formula, space group, system, theory, remark, result, measured
GaAl4Sb5, I-4m2, -, TPSS, -, electron effective mass 0.15 mₑ, -
Al5P4Sb, I-4, -3% biaxial strain in the (001) plane, PET-OMAD-S (machine-learned potential), -, mean κ_lat (T = 300 K) 23.59 W/(m K); lattice contribution to the thermal conductivity normal to the c axis at room temperature 23.89 W/(m K); lattice thermal conductivity in the c direction at room temperature 22.98 W/(m K); direction-averaged lattice contribution to the thermal conductivity at room temperature with every element isotopically pure 23.83 W/(m K), -
CuNa2AsS4, I-42m, -, MACE-MPA-0 (machine-learned potential), -, lowest zone-center optical phonon frequency (negative if imaginary) 75.49 cm^-1, -
Cs2ThAu2Se4, C2/m, -, PBEsol, -, incompressibility 21 GPa, -
GaPtZr, P63/mmc, -, HSE06, without LO-TO splitting, highest-frequency Γ mode without LO–TO splitting 252 cm^-1, -
ZrAu2Cs2S3Se, P1, -, PBEsol, -, elastic Debye temperature θD 184.5 K, -
CuCo7, Fm-3m, -, r²SCAN+rVV10, -, cell volume per atom 10.8 Å3/atom, -
wulfenite (PbMoO4), I41/a, -, r2SCAN, -, cell volume per atom 15.0 Å3/atom, volume = 14.90 Å³/atom (diffraction)
MgCuAs, P63/mmc, -, PET-OMAD-S (machine-learned potential), -, cell volume per atom 16.9 Å3/atom, MgCuAs (P4/nmm): volume = 16.31 Å³/atom (diffraction)
InGa3P2As2, R3m, -, PBEsol, -, cell volume per atom 22.7 Å3/atom, -
Ir3Rb2CsTe6, Cm, -, HSE06, without LO-TO splitting, highest-frequency Γ mode without LO–TO splitting 186 cm^-1, -
ordered In0.2Ga0.8As, R3m, -, DD-PBE0+SOC, -, theoretical minimum direct band gap 0.271 eV, "In0.2Ga0.8As (alloy, F-43m): band gap = 1.13 eV (film, 300 K, direct; epitaxial single crystal on (100) GaAs, n = 1e17-1e18 cm-3, electroreflectance)"
InCuSiS4, I-4, in the CuInSiSe4 lattice, r2SCAN, -, average nearest-neighbor distance ⟨dNN⟩ 2.261 Å; mean bond length between the S site and its 3 nearest neighbours 2.382 Å, -
AuAgS, P21/m, (100) in-plane biaxial strain of +1%, r²SCANh, -, theoretical minimum direct band gap 0.861 eV, -
BAl2N3, Cc, +2% biaxial strain in the (100) plane, r²SCAN+D4, -, theoretical electronic band gap 3.52 eV, -
AlCu2Ti, P4/mmm, -, LAK, -, "near-Fermi-level density of states (DOS, window half-width ≈ 0.2 eV) 0.766 states/eV per atom; average band velocity magnitude at EF 3.703 10⁵ m/s", -
Ga4SiGeSe2, I-4, -, HISS, -, reciprocal of the direction-averaged inverse hole effective mass 0.205 mₑ; Hill shear modulus 40.96 GPa; Hill Young's modulus EH 102.0 GPa; highest Γ-point phonon frequency of the simulation cell 411.2 cm^-1; enthalpy of mixing ΔH_mix from the I-42d end members Ga2SiSe and Ga2GeSe 0.302 meV per atom; isotropic Poisson ratio (VRH) 0.245, -
SrLaSbS, R3m, -, PBEsol, -, lowest zone-center optical phonon frequency (negative if imaginary) 93.90 cm^-1, -
Ca4H6BrCl, C2/m, "+1.5% biaxial strain in the (010) plane, other dimensions held", PBEsol, without LO-TO splitting, highest-frequency Γ mode without LO–TO splitting 1097 cm^-1, -
magnesium selenide, R3m, -, r2SCAN, -, theoretical electronic band gap 3.35 eV, "MgSe (zincblende, F-43m): band gap = 4.0 eV"
indium tantalate, C2/m, -, DD-PBE0, -, theoretical electronic band gap 5.97 eV, -
KTlH2Cl4, I422, -, r2SCAN, -, static dielectric constant κ 15.3, -
orthorhombic magnesium metasilicate perovskite, -, -, r2SCAN, -, lowest zone-center optical phonon frequency (negative if imaginary) 180.5 cm^-1, -
P2Te5, C2/m, -, mBEEF, -, "near-Fermi-level density of states (DOS, window half-width ≈ 0.2 eV) 0.068 states/eV per atom", -